First-principles data

Formula	Space group	System	Method	Remark	Result	experiment
PbAu$_{2}$BaO$_{4}$	C2/m	-	revPBE	doubtful	D(E) averaged from about 0.2 eV below to about 0.2 eV above E$_{F}$ 0.178 states/eV per atom	-
RuZrN$_{2}$(11$\bar{2}$0) surface	R$\bar{3}$m	film 9.9 angstroms in thickness	DFT-PBEsol	-	workfunction 4.07 eV	-
NbTa$_{2}$C$_{3}$(100) surface	C2/m	film 20.0 angstroms in thickness	DFT-PBEsol	-	D(E) averaged from about 0.2 eV below to about 0.2 eV above E$_{F}$ 0.275 states/eV per atom	-
Zn6S4TeSe	R3	-	DFT-PBEsol	-	a 6.754 Å; unit-cell parameter c 19.22 Å	-
MoReSe4	Cm	sheet, 1 layer	PBE+D3(BJ)	-	energy of cleavage 0.59 J m⁻²	-
InY$_{3}$PN$_{3}$	P4/mmm	-	DFT (r2SCAN)	-	enthalpy of formation -1.19 eV per atom	-
AlGaAs$_{2}$	P3m1	neutral antisite aluminum on the arsenic sublattice (AlAs) (site 5 of 6), 36-atom host supercell	DFT-PBEsol	doubtful	cell spin magnetic moment 0.122 μB; largest on-site spin moment 0.010 μB	-
alpha-germanium monoselenide	Pnma	two-dimensional (2D) nanosheet, 1-layer-thick film	DFT (LDA)	doubtful: it includes the strain energy of another functional's geometry	enthalpy of formation -0.10 eV per atom	-
MoWSe$_{4}$	Pmma	two-dimensional (2D) nanosheet, 2 layers thick	PBE+D3(BJ)	-	computed lowest direct band-gap energy E$_{dir}$ 1.309 eV	bulk MoWSe4 (alloy, P63/mmc): smallest direct gap 1.6 eV (80 K, reflectance)
MnAs (manganese arsenide)	Pnma	-	DFT-PBEsol	-	enthalpy of formation -0.33 eV per atom	MnAs (P63/mmc): formation enthalpy -56.91 kJ/mol (powder)
SnMo$_{3}$	P6$_{3}$/mmc	-	DFT-PBEsol	-	a 5.700 Å; unit-cell parameter c 4.671 Å; calculated density 10.27 g/cc; average nearest-neighbor distance ⟨d$_{NN}$⟩ 2.723 Å; minimum distance between any two atoms 2.680 Å	-
zinc-blende SiGe(110) surface	-	slab thickness 6.0 Å, H-passivated	DFT-PBE	-	ionization potential (IP) 4.73 eV	-
FeMg$_{2}$SrH$_{8}$(10$\bar{1}$0) surface	P$\bar{3}$m1	film 11.7 angstroms in thickness	DFT-PBE	doubtful	conduction band minimum below the vacuum level 2.37 eV	-
Sb4Se3Te3	P2/m	-	PBE+D3(BJ)	-	mean nearest-neighbour (NN) distance of tellurium for a coordination number of 3 3.030 Å	-
WGe$_{2}$ (tungsten digermanide)	I4/mmm	substitutional tantalum on the tungsten site (TaW), doped with 11.1% tantalum	WC	-	D(E) averaged from about 0.4 eV below to about 0.4 eV above E$_{F}$ 0.311 states/eV per atom	-
V$_{4}$TiSi$_{3}$(101) surface	I4/mcm	film 10.6 angstroms in thickness	DFT (LDA)	-	workfunction 4.51 eV	-